Simulation summary

compound  space group  system  functional  remark  result  observed
YRbO2  R-3m  -  hybrid DFT (HSE06)  -  formation energy -2.59 eV per atom  -
TaSrNO$_2$  P4mm, No. 99  -  AM05  doubtful  mean electronic relative permittivity 5.687; long-wavelength refractive index (mean over directions) 2.385  -
Al$_5$AsSb$_4$  R3m, No. 160  -  DFT (PBEsol)  -  mean electron effective mass 0.11 electron masses  -
Rh$_3$Nb  Pm$\bar{3}$m, No. 221  biaxially strained by +3% in the (110) plane, cell otherwise fixed  DFT (r2SCAN)  -  density of states within about 0.2 eV of the Fermi level 0.585 states/eV per atom; mean Fermi velocity 5.054 10⁵ m/s; energy relative to the unstrained cell 49.23 meV/atom; mean in-plane stress, positive in tension 16.80 GPa  -
BaNaP  P4/nmm, No. 129  -  DFT (PBEsol)  -  bulk modulus 35 GPa  -
Sn$_2$Pb$_2$HgTe$_5$  Imm2, No. 44  -  TM  -  density of states within about 0.2 eV of the Fermi level 0.249 states/eV per atom  -
Sr$_3$STe$_2$  I4/mmm, No. 139  -  DFT (PBEsol)  -  elastic Debye temperature 237.2 K  -
Sr$_5$BaSi$_2$O$_{10}$  Fmm2, No. 42  biaxially strained by -3.6% in the (001) plane, cell otherwise fixed  HISS+SOC  -  computed smallest direct gap 6.199 eV  -
Ta2WTiC2  Pm  -  DFT (r2SCAN)  -  electron-phonon coupling constant λ 0.230; electrons' mean free path at 300 K 8.927 nm  -
Cd$_2$SeTe  I$\bar{4}$2d, No. 122  -  vdW-DF-cx  doubtful: it includes the strain energy of another functional's geometry  formation energy -0.43 eV per atom  -
DyNi2O6  P-31m  -  hybrid DFT (HSE06)  -  net magnetic moment 0.67 μB per atom  -
MgYCuP2  P3m1  -  DFT (r2SCAN)  -  lattice constant a 4.022 Å; lattice constant c 6.750 Å; density 4.191 g/cm³; mean distance to the nearest neighbour 2.520 Å  -
BaSnO3  R-3  -  MACE-MPA-0 (machine-learned potential)  -  volume 16.9 Å³ per atom  BaSnO3 (Pm-3m): volume 13.87 Å³/atom (diffraction)
arsenopyrite-type FeAsTe  -  -  hybrid DFT (HSE06)  -  formation energy 0.01 eV per atom  -
Ba5SSe4  Immm  -  OFR2  -  volume 34.5 Å³ per atom  -
NaSnS2  R-3m  -  DFT (r2SCAN)  -  volume 22.0 Å³ per atom  -
RbPBr$_6$  C2/m, No. 12  (001) biaxial strain, ε = -1.5%  DFT-LDA  without LO-TO splitting  highest zone-center phonon frequency 367 cm⁻¹  -
HfSnGe2O8  Pmmm  -  DFT (PBEsol)  doubtful: two programs disagree under PBEsol  mean lattice thermal conductivity at 300 K 16.00 W/(m K); mean lattice thermal conductivity at 300 K with a single isotope of each element 16.29 W/(m K)  -
Ti$_2$FeLiO$_6$  R3, No. 146  -  MACE-MPA-0 (machine-learned potential)  not the ground state  bulk modulus 135 GPa  -
RhAsSe  P2$_1$3, No. 198  pressure: 10 GPa  r²SCAN+D3(BJ)  -  static dielectric constant 21.1  -
InCl2Br  Cm  -  B1WC  -  computed band gap 4.27 eV  -
face-centered cubic gold  -  +3% axial strain along [001] at fixed cross-section  DFT (r2SCAN)  -  computed band gap 0.00 eV  unstrained Au (Fm-3m): band gap 0 eV (a metal, no gap)
Al$_2$Zn$_2$La  I4/mmm, No. 139  -  PBEsol+U+SOC  -  density of states within about 0.2 eV of the Fermi level 0.299 states/eV per atom  -
Ga2TeSe  P-6m2  +2.4% uniaxial strain along [11-20], other dimensions held  GW (G0W0@r²SCAN)  -  computed band gap 1.07 eV  GaTe0.5Se0.5 (alloy, monoclinic, C2/m): band gap 1.8 eV (nanostructure, photoluminescence)
NbTaBaO$_6$  Cm, No. 8  +0.75% strain applied along the [001] axis  RS-DDH  -  computed band gap 6.06 eV  -
SnPbBe2SeTe3  Pm  -  BEEF-vdW  doubtful: the gap is so narrow that the bands may be inverted  mean electron effective mass 0.26 electron masses  -
Sc3Pd2Zn3Si  P-62m  -  hybrid DFT (HSE06)  -  lowest optical phonon at the zone centre (negative if imaginary) 105.8 cm⁻¹  -
wurtzite magnesium telluride  -  -3% strain applied along the [11$\bar{2}$0] axis  DFT (PBEsol)  -  static dielectric constant 7.9  unstrained MgTe (β, wurtzite, P63mc): static permittivity 6.1
AlInO$_2$  Pna2$_1$, No. 33  -  DFT (PBEsol)  without LO-TO splitting  highest zone-center phonon frequency 911 cm⁻¹  -
K4SeTe  P4/mmm  -  DFT (r2SCAN)  doubtful  hole mass (harmonic mean over directions) 2.512 m_e  -
Sn$_3$Ge$_4$C  P3m1, No. 156  pressure: 1.5 GPa  DFT (r2SCAN)  -  volume 23.5 Å³ per atom  -
Zn$_2$Au$_2$MgSr  P$\bar{3}$m1, No. 164  -  DFT (r2SCAN)  -  lowest optical phonon at the zone centre (negative if imaginary) 52.68 cm⁻¹  -